Calculated properties

L21 AlFeCo₂ by SCAN -> total magnetic moment per atom 1.25 μ_B/atom [measured: saturation moment per atom 1.3 μB (Heusler, polycrystal, 4.2 K, SQUID magnetometry)]
Au₂O₃Br (R3̄m, no. 166) by SevenNet-0 (machine-learned potential) -> lowest zone-center optical phonon frequency (negative if imaginary) -30.35 cm-1
Cd₂SeS (P4̄m2, no. 115) by PBE -> lattice parameter a 4.277 Å, unit-cell parameter c 6.050 Å, ρ_calc 5.039 g/cm^3, nearest-neighbor distance averaged over all atoms 2.599 Å, shortest Se–neighbor distance in the first coordination shell 2.662 Å, distance from selenium to the furthest atom in its first coordination sphere 2.662 Å
Cu₃Mg₃Sb₄ (P4̄3m, no. 215) by PET-OMAD-S (machine-learned potential) -> Voigt–Reuss–Hill shear modulus 7.22 GPa, Young's modulus E in the Hill approximation 20.77 GPa, elastic constant C11 64.90 GPa, elastic constant C12 51.87 GPa, elastic constant C44 7.73 GPa
Ga₃InO₆ (Cm, no. 8), +0.75% uniaxial strain along [010] by PBE+D3(BJ) -> computed electronic band gap 1.56 eV [measured: In0.5Ga1.5O3 (alloy, monoclinic beta-Ga2O3 type (dominant), C2/m): band gap 4.55 eV (film)]
CoPbBO₄ (Pnma, no. 62) by PBE+U -> lattice parameter a 6.961 Å, length of lattice vector b 5.849 Å, unit-cell parameter c 7.993 Å
Sn2SSe (P21/c) by PBEsol -> ρ_calc 5.870 g/cm^3, nearest-neighbor distance averaged over all atoms 2.670 Å, lattice parameter a 5.919 Å, length of lattice vector b 11.29 Å, unit-cell parameter c 5.909 Å, conventional unit-cell parameter β 92.95 degrees
GeSi₃C₃Sn (P3m1, no. 156) by rev-vdW-DF2 -> formation energy 0.22 eV atom⁻¹